According to revPBE, a vanadium atom occupying a chromium lattice site in Cr1 Mn1 Sb2 (P-3m1) (25% V doping) has a density of states within about 0.4 eV of the Fermi level of 0.617 states/eV per atom, a spin polarisation near the Fermi level of 18.03 %, a net spin moment of the cell of 23.52 μB and a largest spin moment on one atom of 3.433 μB. According to r²SCAN, the (001) surface of S2 Sn1 (Fd-3m) (7.8 Å thick film) has an ionization potential of 6.2 eV. In experiments on S2 Sn1 (2H polytype, hexagonal layered, P-3m1), the ionisation energy is 6.44 eV (single crystal, (001) face, 300 K, XPS valence band and secondary electron cut-off). According to PET-MAD-S 1.6+D3(BJ) (machine-learned potential), SnSSe (Cm) has a volume of 25 Å³/atom. At the GGA-PBEsol level, wurtzite-derived MgGeN2 shows a lattice constant a of 5.502 Å, a lattice constant b of 6.625 Å, a lattice constant c of 5.178 Å, a density of 4.397 g/cm³, a mean distance to the nearest neighbour of 1.914 Å and a shortest distance between two atoms of 1.855 Å. Measurements on it find a = 5.502, b = 6.625, c = 5.184 Å (293 K, powder XRD, on the paper's own axes) and a density of 4.41 g/cm³ (X-ray density, X-ray powder diffraction). At the HSE06@PBE level, MoSSe (Cm) shows a calculated band gap of 1.2 eV. Experimentally, MoSSe (P3m1) has an optical gap of 1.68 eV (film, 1 layer, photoluminescence). According to GGA-PBE, the (110) surface of zinc-blende AlN (9.3 Å thick film) has a mean distance to the nearest neighbour of 1.857 Å, a distance between the film's outermost nuclei of 7.765 Å and a shortest distance between two atoms of 1.796 Å. According to GGA-PBEsol, the (11-20) surface of ordered ZnSe0.4Te0.6 (R3m) (4.2 Å thick film) has a mean distance to the nearest neighbour of 2.466 Å, a distance between the film's outermost nuclei of 2.777 Å and a shortest distance between two atoms of 2.365 Å. According to PBE+D3(BJ), a two-dimensional structure of Janus PtSSe (number of layers: 3) (remark: doubtful) has a work function of 5.6 eV. According to GGA-PBE, a neutral magnesium monovacancy in ordered Mg0.25Zn0.75O (P-43m) (32-atom host supercell) has a mean outward shift of the defect site's first shell of neighbours of 0.211 Å and a largest shift of a host atom of 0.211 Å. At the PBE+D3(BJ) level, O4 Pb1 Sn3 (Pmm2) shows a lattice constant a of 3.892 Å, a lattice constant b of 7.739 Å, a lattice constant c of 4.817 Å, a density of 7.179 g/cm³, a mean distance to the nearest neighbour of 2.237 Å and a mean spacing of the layers of 4.817 Å. At the PBE0@PBE level, the (110) surface of zinc-blende CdSe (10.8 Å thick film) shows a calculated band gap of 2.8 eV. When bulk CdSe (zincblende, F-43m) is measured, the band gap is 1.7 eV (300 K). At the LAK level, a neutral sodium interstitial in Al1 Na3 P2 (C2/c) (24 atoms per supercell, pure elements as reference) (remark: doubtful: it includes the strain energy of another functional's geometry) shows a formation energy of 1.6 eV. According to LDA, ordered YAlGe0.5Si0.5 (C2/m) has a density of states within about 0.4 eV of the Fermi level of 0.316 states/eV per atom. At the SevenNet-0 (machine-learned potential) level, a neutral zinc interstitial in ordered Cd0.5Zn0.5O (Cm) (+3% biaxial strain in the (10-10) plane of the ordered structure, 36-atom supercell, referenced to the pure elements) shows a formation energy of 0.6 eV. According to GGA-PBEsol, Cs2 Se4 Te1 (C2/m) has a mean distance from Cs to its 10 nearest neighbours of 3.731 Å. At the EAM (force field) level, Co3 Cu1 (C2/m) shows a volume of 11 Å³/atom. According to r²SCAN, the (001) surface of B1 PbSe (15.4 Å thick film) has an ionization potential of 4.6 eV. According to GGA-PBE, WIrO4 (P-421m) has a density of states within about 0.4 eV of the Fermi level of 0.459 states/eV per atom. According to LDA, the (11-20) surface of Hg1 N2 Sn1 (P3m1) (5.3 Å thick film) has an ionization potential of 5.6 eV. At the WC level, a neutral sulfur monovacancy (site 2 of 2) in S2 Se1 Zn3 (P21) (24 atoms per supercell, pure elements as reference) (remark: doubtful: it includes the strain energy of another functional's geometry) shows a formation energy of 3.8 eV. According to GGA-PBEsol, the (010) surface of ordered In0.5Al0.5P0.5As0.5 (Pm) (18.4 Å thick film) has an ionization potential of 5.2 eV. At the PBE+D3(BJ) level, a neutral Al vacancy (site 1 of 4) in InAl4Sb5 (Cm) (30-atom cell, from the pure elements) (remark: doubtful: it includes the strain energy of another functional's geometry) shows a formation energy of 2.4 eV. According to GGA-PBE, a lithium atom occupying a zinc lattice site in Cd1 Mg1 O3 Zn1 (P3m1) (1 out of 4) has a lattice constant a of 3.131 Å, a lattice constant c of 7.746 Å, a mean distance from the doped site to its 6 nearest neighbours of 2.211 Å and a change in volume per atom of -1.034 %. According to PET-OMat-S (machine-learned potential), beta-Sn (I41/amd) has a volume of 28 Å³/atom. In experiments on it, the volume is 27.05 Å³/atom (diffraction).